{"compound": "reidite (ZrSiO4)", "space_group": "I41/a", "system": "at 12 GPa", "method": "HSE06", "onset of strong absorption (10 per μm) [eV]": 6.449, "reflectance at 589 nm [%]": 10.26, "refractive index at 589 nm": 1.942, "extinction coefficient at 589 nm": 0.000, "refractive index at 193 nm": 2.424, "extinction coefficient at 193 nm": 0.127, "measured": "ZrSiO4 (zircon, I41/amd) at ambient pressure: refractive index = 1.923 (at 589.3 nm, 293 K)"}
{"compound": "orthorhombic Lu₂ZnNi₂", "space_group": "No. 71", "method": "PET-OMat-S (machine-learned potential)", "volume [Å³ per atom]": 17.5}
{"compound": "orthorhombic Ba₂ZnBi₂", "space_group": "No. 72", "system": "uniaxially strained by +2.4% along [010]", "method": "PBEsol", "energy relative to the unstrained cell [meV/atom]": 3.543, "uniaxial stress, positive in tension [GPa]": 1.316}
{"compound": "TaMoN", "space_group": "P4/nmm", "method": "PBEsol", "formation energy [eV per atom]": -0.91}
{"compound": "monoclinic NbMn₂Te₆", "space_group": "No. 12", "system": "(010) plane strained biaxially by +1.6%", "method": "vdW-DF-cx", "net magnetic moment [μB per atom]": 0.49}
{"compound": "β-gallium monosulfide", "space_group": "No. 194", "system": "uniaxially strained by +1.5% along [11-20], zero transverse strain", "method": "r2SCAN+D3(BJ)", "mean electron effective mass [electron masses]": 0.45}
{"compound": "Ti2O3", "space_group": "Ia-3", "system": "on the lattice of Mn2O3", "method": "PBEsol+SOC", "density of states within about 0.4 eV of the Fermi level [states/eV per atom]": 0.714, "largest spin moment on one atom [μB]": 0.905, "largest orbital moment on one atom, in size [μB]": 0.016}
{"compound": "trigonal Sr₂CN₂H₂", "space_group": "No. 164", "method": "r2SCAN", "mean electron effective mass [electron masses]": 0.87}
{"compound": "cubic Mo₄Co₄SiGe₃", "space_group": "No. 215", "method": "r2SCAN", "remark": "doubtful: it includes the strain energy of another functional's geometry", "formation energy [eV per atom]": -0.04}
{"compound": "γ-trigermanium tetranitride", "method": "HSE06", "computed band gap [eV]": 3.50}
{"compound": "tetragonal TaNb₂Mo₁₃", "space_group": "No. 123", "method": "r2SCAN", "lattice constant a [Å]": 6.349, "lattice constant c [Å]": 6.348, "density [g/cm³]": 10.47, "mean distance to the nearest neighbour [Å]": 2.741}
{"compound": "orthorhombic Co₅Si", "space_group": "No. 65", "system": "using the Co₅Ge cell parameters", "method": "PBEsol", "density of states within about 0.2 eV of the Fermi level [states/eV per atom]": 1.228, "spin polarisation near the Fermi level [%]": -49.38, "largest spin moment on one atom [μB]": 1.348, "magnetocrystalline anisotropy (positive for an easy axis) [meV/atom]": 0.000, "magnetocrystalline anisotropy per volume (positive for an easy axis) [MJ/m³]": 0.003, "orbital moment of the most magnetic element [μB]": 0.054}
{"compound": "triclinic C₁₂H₁₁Cl₃CoN₆", "space_group": "No. 2", "method": "rVV10", "volume [Å³ per atom]": 11.7, "measured": "volume = 11.87 Å³/atom (100 K, diffraction)"}
{"compound": "tetragonal Ga₂Se₂Te", "space_group": "No. 109", "system": "(100) plane strained biaxially by +0.5%", "method": "MS2", "volume [Å³ per atom]": 29.2, "measured": "unstrained Ga2Se2Te (I41md): volume = 28.26 Å³/atom (diffraction)"}
{"compound": "monoclinic Ti₂ZrMoSe₈", "space_group": "No. 12", "system": "(100) plane strained biaxially by +3%", "method": "r2SCAN", "net magnetic moment [μB per atom]": 0.18}
{"compound": "tetragonal silver aluminum ditelluride", "space_group": "No. 122", "system": "+3% biaxial strain parallel to (100), zero out-of-plane strain", "method": "PET-MAD-S 1.6+D3(BJ) (machine-learned potential)", "energy relative to the unstrained cell [meV/atom]": 16.02, "mean in-plane stress, positive in tension [GPa]": 2.691}
{"compound": "monoclinic Ga₂IBr", "space_group": "No. 12", "method": "PET-MAD-S 1.6+D3(BJ) (machine-learned potential)", "shear modulus (Hill average) [GPa]": 8.27, "Young's modulus (Hill average) [GPa]": 21.11, "Poisson's ratio (Hill average)": 0.276}
{"compound": "rhombohedral Bi₂TeI", "space_group": "No. 166", "system": "(0001) plane strained biaxially by -0.8%", "method": "SevenNet-l3i5+D3(BJ) (machine-learned potential)", "volume [Å³ per atom]": 36.4}
{"compound": "tetragonal MoRuFe₂", "space_group": "No. 123", "method": "PBEsol", "remark": "not the ground state", "orbital moment of the most magnetic element [μB]": 0.028}
{"compound": "hexagonal Mn₂Co₃Si", "space_group": "No. 194", "method": "HSE12s", "volume [Å³ per atom]": 14.0}
{"compound": "Hf3NbO8", "space_group": "P-4m2", "system": "-2.25% biaxial strain in the (001) plane", "method": "r2SCAN", "remark": "doubtful: the average over energy may be far from the value at the Fermi level itself, and can even change the other way", "density of states within about 0.4 eV of the Fermi level [states/eV per atom]": 0.313}
{"compound": "ZrIr2Pt", "space_group": "P4/mmm", "method": "PET-OMAD-S (machine-learned potential)", "shear modulus (Hill average) [GPa]": 150.9, "Young's modulus (Hill average) [GPa]": 379.1, "elastic constant C11 [GPa]": 416.6, "elastic constant C12 [GPa]": 180.7, "elastic constant C13 [GPa]": 184.2, "elastic constant C33 [GPa]": 405.7}
{"compound": "trigonal Sn₇Si₂C₃", "space_group": "No. 156", "method": "r2SCAN", "density of states within about 0.4 eV of the Fermi level [states/eV per atom]": 0.354}
{"compound": "rhombohedral RbPrSe₂", "space_group": "No. 166", "method": "PBEsol", "mean Fermi velocity [10⁵ m/s]": 0.406, "spin polarisation near the Fermi level [%]": 100, "largest spin moment on one atom [μB]": 1.933}
{"compound": "tetragonal TaMoCo₄Al₂", "space_group": "No. 123", "system": "(001) plane strained biaxially by +0.75%", "method": "EAM (force field)", "energy relative to the unstrained cell [meV/atom]": 0.116, "mean in-plane stress, positive in tension [GPa]": 0.230}
{"compound": "orthorhombic Fe₇Pt", "space_group": "No. 47", "system": "using the Fe₇Ni cell parameters", "method": "OFR2", "net magnetic moment [μB per atom]": 2.32}
{"compound": "hexagonal TaNi₇", "space_group": "No. 187", "method": "SevenNet-l3i5 (machine-learned potential)", "bulk modulus [GPa]": 210}
{"compound": "orthorhombic yttrium(III) hydride", "space_group": "No. 59", "method": "HLE17", "mean electron effective mass [electron masses]": 0.56}
{"compound": "Fe5Ga2Pb", "space_group": "I4/mmm", "method": "TASK", "net magnetic moment [μB per atom]": 1.61}
{"compound": "rhombohedral VCo₃Se₆", "space_group": "No. 148", "method": "r2SCAN", "formation energy [eV per atom]": -0.52}
{"compound": "tetragonal WMn₂Ge", "space_group": "No. 123", "system": "+2.25% biaxial strain parallel to (001), zero out-of-plane strain", "method": "HSE06", "computed band gap [eV]": 0.00}
{"compound": "Zn8Ge", "space_group": "I4/mmm", "method": "HSE06", "density of states within about 0.2 eV of the Fermi level [states/eV per atom]": 0.255}